DFT results

NaLiMgSi (No. 216)
functional: HSE06
calculated Eg^dir: 1.86 eV

TlAlAs2O6 (No. 147)
functional: r2SCAN+rVV10
crystallographic density Dx: 5.62 g/cc
decomposition energy (negative if stable): 15 meV per atom
E_coh: 4.74 eV per atom

ScReMn (No. 74)
functional: r²SCAN
atomic volume: 16.3 Å^3/atom

NaLaMg7As6 (P312)
functional: r²SCAN
atomic volume: 23.2 Å^3/atom

Fe4O5 (No. 63)
functional: r²SCAN
atomic volume: 9.8 Å^3/atom
observed: volume = 9.94 Å³/atom (diffraction)

WCl5 (No. 15)
functional: a test of r2SCAN+U+rVV10's magnetic order (no splitting calculated)
average altermagnetic spin splitting (HSE06): 0.000 eV

Rb2Y8Se9 (No. 166)
functional: r²SCAN
total magnetic moment per atom: 0.00 μ_B/atom

ScCrF6 (No. 148)
functional: r2SCAN+U
formation enthalpy: -3.66 eV per atom

RbAuSe2 (No. 71)
functional: r2SCAN+rVV10
total magnetic moment per atom: 0.00 μ_B/atom

AlWO4 (No. 12)
functional: r²SCAN
r2SCAN high-frequency relative permittivity: 5.25

K2PdC2 (No. 164)
functional: HSE06
calculated Eg^dir: 2.31 eV
observed: smallest direct gap = 2.55 eV (powder, diffuse reflectance)

Nb4CP3 (No. 194)
functional: r²SCAN
K0: 211 GPa